Calculated properties

Compound; Symmetry; Case; Method; Remark; Calculated Eg [eV]; experiment
zinc blende gallium mononitride; F-43m; (110) surface, d_slab = 8.0 Å; BLYP; -; 1.21; bulk GaN (cubic, F-43m): band gap 3.23 eV (300 K)
BaSrBi; Imm2; (010) surface, 8.0 Å film; GGA-PBE; -; 0.00; -
LaCuOSe (lanthanum copper oxyselenide); P4/nmm; -; HSE; -; 2.77; band gap 2.82 eV
CdZn3Ge2Si2O12; P1; -; HSE; -; 4.43; -
Al2NiRu; P4/mmm; -; WC; -; 0.00; -
TiW; Cmmm; (100) surface, 7.8 Å film; r²SCAN; -; 0.00; -
orthorhombic zinc germanium dinitride; -; (100) surface, d_slab = 13.6 Å; GGA-PBEsol; -; 1.11; bulk ZnGeN2 (Pna21): band gap 3.2 eV
MoTiSe4; -; two-dimensional structure; GGA-PBE; -; 0.00; -
2H delafossite silver aluminium oxide; -; (11-20) surface, d_slab = 5.8 Å; HSE06@PBE; -; 2.87; bulk AgAlO2 (β, cristobalite type): band gap 2.95 eV
ordered Hf0.5Ti0.5O2; P21/m; (010) surface, d_slab = 5.8 Å; optB88-vdW; -; 4.12; Hf0.5Ti0.5O2 (orthorhombic, Pbcn): optical gap 3.42 eV (film, as deposited, indirect allowed transition, XPS Hf:Ti 0.48:0.52, optical absorption)
CrMoCN; P-6m2; (11-20) surface, 5.5 Å film; r²SCAN; doubtful; 0.00; -
rock salt barium monotelluride; -; -; HSE; -; 2.28; -
FeSn2; I4/mcm; (101) surface, 10.2 Å film; r²SCAN; not the ground state; 0.00; -
Pb2ZrTiO6 (lead zirconate titanate 50/50); Fm-3m; -; HSE; -; 3.87; -
Ti3Nb2Ru5; P2/m; -; rSCAN; -; 0.00; -
Hf6C5; C2/m; -; r²SCAN; -; 0.00; -
zinc-blende GaAs; F-43m; (110) surface, 10.1 Å film; r²SCAN; -; 1.01; bulk GaAs (F-43m): band gap 1.4 eV (300 K)
Au3Pd; I4/mmm; -; GGA-PBEsol; -; 0.00; -
BaPbS2O6; P21/m; -; MS2; -; 3.88; -
Mg6SiGe2; Immm; (100) surface, d_slab = 4.5 Å; HSE; -; 0.84; -
Ga5AlAs6; P31m; -; MS2; -; 1.00; -
B2NP; R3m; (11-20) surface, d_slab = 8.7 Å; HSE06@PBE; -; 1.19; -
antifluorite disodium telluride; -; (111) surface, d_slab = 16.4 Å; r²SCAN; -; 2.87; -
Pd3CoGe2Si2; Pm; -; RPBE; -; 0.00; -